Computed values

MS0 run on SrTaNO2 (P4mm) finished: volume = 13.7 Å^3/atom
SOGGA run on ordered Zn0.5Cd0.5Se0.25S0.5Te0.25 (#8) (remark: doubtful: it includes the strain energy of another functional's geometry) finished: mixing enthalpy with respect to Cm Zn4SeS2Te and Cm Cd4SeS2Te = 3.372 meV per atom
GGA-PBEsol run on CsCl-type cobalt monosilicide finished: DOS near E_F (about ±0.4 eV) = 0.691 states/eV per atom, spin polarization near the Fermi level = -36.27 %, largest single-site spin moment (m_max) = 0.509 μ_B
r²SCAN run on Al5N2P3 (#160) (remark: doubtful: the gap is so narrow that the bands may be inverted) finished: CBM effective mass = 0.20 m₀
TM run on ordered Hf1.5Ti0.5Pd (#99), biaxially strained by -2.4% in the (001) plane finished: volume = 18.0 Å^3/atom
SG4 run on Sc2InYN4 (#10) (remark: without LO-TO splitting) finished: ω_max(Γ) = 608 cm^-1
GGA-PBEsol run on HfNb2Mn (#71) finished: volume = 16.4 Å^3/atom
HSE run on ruthenium monosilicide (#14) finished: computed band-gap energy = 0.00 eV; vs measured: RuSi (P213): band gap 0.31 eV (activated resistivity)